| formula | symmetry | method | V/N [Å³/atom] | expt. |
|---|---|---|---|---|
| LiSr4In3 | R-3m | r2SCAN+rVV10 | 33 | - |
| MgO | F-43m | r2SCAN+rVV10 | 12 | MgO (Fm-3m): volume = 9.35 Å³/atom (300 K, diffraction) |